First-principles data

Formula & Symmetry & Case & expt. & Theory & Remark & Result \\
\hline
Cs$_2$AgCl$_7$ & I4/mmm & uniaxial strain ∥ [001]: +1.6% & - & r2SCAN meta-GGA & - & average lateral strain -0.123 % \\
Mg$_4$CdSSe$_4$ & Imm2 & - & - & GGA-PBEsol & - & orientationally averaged effective hole mass (harmonic average) 0.471 m_0; isotropic shear modulus μ (Hill approximation) 15.57 GPa; E$_{VRH}$ 42.37 GPa; ν$_{VRH}$ 0.360; polycrystalline P-wave velocity 4.458 km s⁻¹ \\
PdAuAgCu & P4mm & - & - & optB88-vdW & - & formation enthalpy -0.09 eV per atom \\
BaSi6N8O & Imm2 & - & - & r2SCAN meta-GGA & without LO-TO splitting & highest optical phonon frequency at Γ 1157 cm^-1 \\
MgZn2O3 & I4/mmm & - & MgZn2O3 (alloy, P63mc): band gap 3.99 eV (film, optical transmission) & WC & - & calculated direct band gap 2.648 eV \\
ZrSnO$_4$ & Cmmm & - & - & r2SCAN+D3(BJ)-ATM & - & mean high-frequency relative permittivity 4.309; n$_∞$ (orientational average) 2.076 \\
Co9Ni2Ir & P-62m & - & - & MACE-MPA-0 (machine-learned potential) & - & average volume per atom 11.3 A^3/atom \\
AuIrS$_2$ & R$\bar{3}$m & uniaxial strain ∥ [0001]: +2% & - & r2SCAN-L & - & calculated electronic band gap 1.06 eV \\